(010) Sr2PdAuIn4 surface (No. 38), slab thickness = 11.4 Å | HSEsol | calculated Eg: 0.00 eV
Rh4InSe8 (No. 216) | r2SCAN | calculated Eg: 0.00 eV
(100) HgSe surface (No. 31), slab thickness = 15.8 Å | HSE06 | calculated Eg: 0.94 eV; vs expt.: bulk HgSe (F-43m): band gap 0.0 eV (zero-gap material)
Li8SnGeO8 (No. 38) | HSE06 | calculated Eg: 5.01 eV
(010) MoRuGe4 surface (No. 11), slab thickness = 7.0 Å | BEEF-vdW | calculated Eg: 0.00 eV
TaTe2 (No. 187), sheet, 4-layer stack | r2SCAN | calculated Eg: 0.00 eV; vs expt.: bulk TaTe2 (C2/m): band gap 0 eV (metallic, no gap)
(110) Y2NiIn surface (No. 123), slab thickness = 9.6 Å | HSE06 | calculated Eg: 0.00 eV
HfAuCuIn (No. 216) | PBEsol | calculated Eg: 0.00 eV